First-principles data

MnBa₂TeO₆ [#225] by DFT (PBEsol) (remark: not the ground state) -> volume 13.6 Å³/atom; vs lab value: volume = 13.84 Å³/atom (100 K, diffraction)
Ru₇Ag [#123], on the lattice of AgCu7 by hybrid DFT (HSE06) (remark: without LO-TO splitting) -> highest Γ-point phonon frequency 303 1/cm
Cd₃MgSTe₃ [#160] by DFT (r2SCAN) -> a-axis length 4.501 Å, c 44.12 Å, ρ 4.997 g/cc, mean nearest-neighbour distance 2.712 Å
AgPtSc₂ [#123] by RPA@r²SCAN -> enthalpy of formation -0.77 eV atom⁻¹
Hf₂Sb [#69] by hybrid DFT (HSE06) -> computed VBM–CBM gap 0.00 eV
IrLaCa₂Ba [#123] by MACE-MPA-0 (machine-learned potential) -> enthalpy of formation -0.28 eV atom⁻¹
HfBi₂CaO₆ [#146], -2.4% biaxial strain in the (0001) plane by MN15 -> computed VBM–CBM gap 5.89 eV
B4AsP3 [P-43m] by AM05 (remark: doubtful) -> mean high-frequency relative permittivity 9.512, n_∞ (orientational average) 3.084